1. hexagonal GaBNAs (space group No. 187), -1% uniaxial strain along [11-20]: PBE+D3(BJ) average strain perpendicular to the loading direction 0.165 %
2. fcc Ni: DFT-r2SCAN magnetic moment per atom 0.73 μB/atom [experimental value: saturation moment per atom 0.6 μB (bulk)]
3. InGa2P2As (space group I-4m2): GFN1-xTB (tight binding) wavenumber of the lowest-lying optical phonon at the Brillouin zone centre (negative if imaginary) 61.41 1/cm
4. rhombohedral SnGeSe2 (space group No. 166), +1.2% biaxial strain in the (0001) plane: DFT-PBE average volume per atom 25.5 A^3/atom
5. CrBr3, sheet, +1% biaxial strain in its plane: WC calculated bandgap 1.54 eV
6. orthorhombic NbCrS4 (space group No. 65), -1.5% biaxial strain in the (001) plane: PET-OMat-S (machine-learned potential) average volume per atom 19.0 A^3/atom
7. spinel Ti2LiO4, -0.75% biaxial strain in the (001) plane: MACE-MPA-0 (machine-learned potential) strain energy 0.719 meV/atom, mean in-plane stress (negative in compression) -1.442 GPa
8. Mg2CoAlO5 (space group Ima2): PBE+U largest atomic spin magnetic moment 0.000 μ_B
9. epsilon-InSe (space group P-6m2): r²SCAN+D3(BJ)-ATM average volume per atom 29.7 A^3/atom
10. trigonal Al3PAsSb (space group No. 156): revPBE average volume per atom 25.0 A^3/atom
11. cubic SnO2 (space group No. 227): DFT-PBEsol calculated bandgap 0.89 eV [experimental value: SnO2 (P42/mnm): band gap 3.6 eV (300 K, optical)]
12. orthorhombic Fe6TmGe4Si2 (space group No. 63): DFT-PBE length of lattice vector a 8.100 Å, lattice constant b 17.28 Å, unit-cell parameter c 5.001 Å
13. trigonal Cd5MgTe6 (space group No. 156): DFT-PBEsol wavenumber of the lowest-lying optical phonon at the Brillouin zone centre (negative if imaginary) 17.91 1/cm
14. rhombohedral Al5P2As3 (space group No. 160), -1% biaxial strain in the (0001) plane: PBE+D3(BJ) hole conductivity effective mass (directional harmonic mean) 0.300 m0, strain energy 2.425 meV/atom, mean in-plane stress (negative in compression) -1.803 GPa
15. SiO2 (space group P6222): DFT-PBEsol average electron effective mass 0.53 m0 [experimental value: SiO2 (amorphous): electron mass 0.5 m_e (film, tunnelling effective mass, thermally grown thin oxide, Fowler-Nordheim tunnelling)]
16. orthorhombic Sn8CoLu4 (space group No. 25), +1% biaxial strain in the (001) plane: DFT-PBEsol density of states within about 0.4 eV of the Fermi energy 0.504 states/eV per atom, strain energy 1.740 meV/atom, mean in-plane stress (negative in compression) 1.208 GPa
17. hexagonal TiHfN2 (space group No. 187): DFT-PBEsol elastic tensor component C33 604.0 GPa, elastic tensor component C44 105.5 GPa, VRH Poisson's ratio 0.263, polycrystalline longitudinal sound velocity 6.934 km/s, transverse sound velocity v_t of the polycrystalline aggregate 3.929 km/s, Debye temperature from elastic wave velocities 596.1 K
18. orthorhombic GaInSTe (space group No. 31), -3% uniaxial strain along [100]: DFT-PBEsol length of lattice vector a 3.954 Å, lattice constant b 10.63 Å, unit-cell parameter c 4.742 Å, theoretical density 5.736 g/cm^3, average nearest-neighbor distance ⟨d_NN⟩ 2.591 Å, shortest bond length from Te to its first coordination sphere 2.666 Å
19. monoclinic Ga4CaO7 (space group No. 15), -2% biaxial strain in the (001) plane: DFT-PBE average volume per atom 13.7 A^3/atom [experimental value: unstrained Ga4CaO7 (C2/c): volume 13.36 Å³/atom (diffraction)]
20. antifluorite Li2S (space group No. 225), +2% biaxial strain in the (001) plane: CHGNet 0.3.0+D3(BJ) (machine-learned potential) average volume per atom 14.4 A^3/atom [experimental value: unstrained Li2S (Fm-3m): volume 15.62 Å³/atom (diffraction)]
21. trigonal C5Si (space group No. 156), +1.5% biaxial strain in the (0001) plane: DFT-PBEsol average volume per atom 7.4 A^3/atom
22. ScIn2GaO6 (space group R3), -2.4% biaxial strain in the (0001) plane: DFT-PBE (remark: without LO-TO splitting) top zone-centre optical mode 626 1/cm
23. vulcanite CuTe (space group Pmmn): DFT (LDA) average volume per atom 22.1 A^3/atom [experimental value: volume 22.45 Å³/atom (diffraction)]
24. NbWS4 (space group P-6m2): rVV10 average volume per atom 19.3 A^3/atom
25. ZnGeN2 (space group R-3m), +1.5% biaxial strain in the (10-10) plane: HSE06@PBE calculated E_g^dir 1.718 eV [experimental value: unstrained ZnGeN2 (orthorhombic, Pna21): band gap 3.3 eV]
26. rhombohedral Al3Ga2P2As3 (space group No. 160), +3% uniaxial strain along [1-100]: MACE-MPA-0+D3(BJ) (machine-learned potential) average volume per atom 22.0 A^3/atom
27. tetragonal NiIr2Si6 (space group No. 139): AM05 density of states within about 0.2 eV of the Fermi energy 0.271 states/eV per atom
28. rhombohedral GaInNAs (space group No. 160), +2.4% biaxial strain in the (0001) plane, other dimensions held: DFT-PBE average nearest-neighbor distance ⟨d_NN⟩ 2.297 Å, shortest bond length from As to its first coordination sphere 2.554 Å, largest As–ligand distance in the first coordination shell 2.588 Å
29. rhombohedral GaBAsSb (space group No. 160), on the lattice of InBAsSb: DFT (LDA) density of states within about 0.2 eV of the Fermi energy 0.402 states/eV per atom, mean carrier speed at the Fermi energy 7.624 10⁵ m/s
30. rhombohedral Ga5In2As7 (space group No. 160), +1% biaxial strain in the (0001) plane: DFT-PBE average volume per atom 25.8 A^3/atom
31. orthorhombic CoNa2RbO3 (space group No. 59): PBE+U formation enthalpy -1.56 eV/atom
32. alpha-quartz GeO2, +2.4% biaxial strain in the (0001) plane, other dimensions held: rigid-ion Morse (force field) (remark: doubtful) strain energy 3.624 meV/atom, mean in-plane stress (negative in compression) 2.471 GPa